With r2SCAN meta-GGA, we obtain for Co₃In₂Sn₂ intermetallic in Immm a volume of 16.8 Å3/atom.

With r2SCAN+rVV10, we obtain for Li₅PS₄Cl₂ in Amm2 a volume of 18.2 Å3/atom.

Calculations on RbZnSn₃ intermetallic in Cmcm with r2SCAN meta-GGA yield a volume of 29.1 Å3/atom.

With r2SCAN+rVV10, we obtain for NaPF6 in Fm-3m a volume of 14.3 Å3/atom. Experiment gives it a volume of 13.79 Å³/atom (diffraction).

Calculations on Ca2IrO5 in Pnma with r2SCAN+rVV10 yield a volume of 12.3 Å3/atom.

Calculations on Zr₂MoIn intermetallic in P4/mmm with r2SCAN meta-GGA yield a volume of 20.4 Å3/atom.

With r2SCAN+rVV10, we obtain for GeI₃ in Pnma a volume of 42.8 Å3/atom.

With r2SCAN meta-GGA, we obtain for PtAg₂ intermetallic in P3̄m1 a volume of 16.4 Å3/atom.

Calculations on the lanthanum nickel germanide La₃Ni₂Ge₂ in Pbcm (NM calculation) with r2SCAN meta-GGA yield a volume of 22.0 Å3/atom.

With r2SCAN meta-GGA, we obtain for τ-Co₂₃B₆ a volume of 9.6 Å3/atom. Experimentally, it has a volume of 9.87 Å³/atom (diffraction).

With r2SCAN meta-GGA, we obtain for PrAu2Al in Pnma a volume of 21.8 Å3/atom.

With r2SCAN meta-GGA, we obtain for Zr3SnO8 in P-43m a volume of 11.2 Å3/atom.